According to r2SCAN+rVV10, Y2Pt2Te5 (P42/m) has an enthalpy of formation of -0.88 eV/atom.
At the r2SCAN level, orthorhombic barium orthosilicate (Pnma) shows an enthalpy of formation of -3.26 eV/atom. Experiment gives it a formation enthalpy of -2297 kJ/mol (298 K, calorimetry).
At the r2SCAN+rVV10 level, aluminium phosphate (Pna21) shows an enthalpy of formation of -2.85 eV/atom. In the lab, AlPO4 (phase not stated) shows a formation enthalpy of -1733.8 kJ/mol (single crystal, 298 K).
At the r2SCAN+rVV10 level, HfMg2As (P2/m) shows an enthalpy of formation of -0.51 eV/atom.
According to r2SCAN+rVV10, Ag5SbPON (P1) has an enthalpy of formation of -0.36 eV/atom.
According to r2SCAN+U+rVV10, MoCoF7 (P21/c) has an enthalpy of formation of -2.50 eV/atom.
According to r2SCAN+U, PdCuO2 (P42/mmc) has an enthalpy of formation of -0.75 eV/atom.
At the r2SCAN level, Sc4Si3 (P21/c) shows an enthalpy of formation of -0.80 eV/atom.
At the r2SCAN+rVV10 level, BaGeBi2 (I-42d) shows an enthalpy of formation of -0.39 eV/atom.
At the r2SCAN level, La2Ge2VN5 (P-1) shows an enthalpy of formation of -0.72 eV/atom.
At the r2SCAN+rVV10 level, AuGeNbO5 (P21/c) shows an enthalpy of formation of -1.93 eV/atom.
According to r2SCAN, SiAs2S5 (P21/c) has an enthalpy of formation of -0.39 eV/atom.
According to r2SCAN+D4, BiSe2 (C2/m) has an enthalpy of formation of -0.33 eV/atom.
According to r2SCAN+rVV10, Ti3S4F (P21/c) has an enthalpy of formation of -1.89 eV/atom.
At the r2SCAN+rVV10 level, Ag2BiGeO5 (P-3) shows an enthalpy of formation of -0.95 eV/atom.
At the r2SCAN level, GdTaB4 (P6/mmm) shows an enthalpy of formation of -0.68 eV/atom.